When Ag5TiS4 (P2/c) is calculated with r2SCAN+rVV10, the V/N is 19 Å³ per atom.
We ran r2SCAN+U on Ba2ZrMoO6 (Cm) and found that its V/N is 14 Å³ per atom.
When Mg₃Sb₂As₄ (Cm) is calculated with r2SCAN+rVV10, the V/N is 23 Å³ per atom.
When VP (I41md) is calculated with r²SCAN, the V/N is 13 Å³ per atom. In the lab, VP (P63/mmc) shows a volume of 13.62 Å³/atom (diffraction).
We ran r2SCAN+rVV10 on ZrOSe (Pnma) and found that its V/N is 18 Å³ per atom.
We ran r²SCAN on MoN2 (P63/mmc) and found that its V/N is 9 Å³ per atom.
We ran r2SCAN+U on the iron oxide Fe₁₁O₁₆ (Cmc2₁) and found that its V/N is 11 Å³ per atom.
We ran r²SCAN on niobium monosulfide (Pnma) and found that its V/N is 16 Å³ per atom. Measurements on NbS (P-6m2) find a volume of 15.55 Å³/atom (diffraction).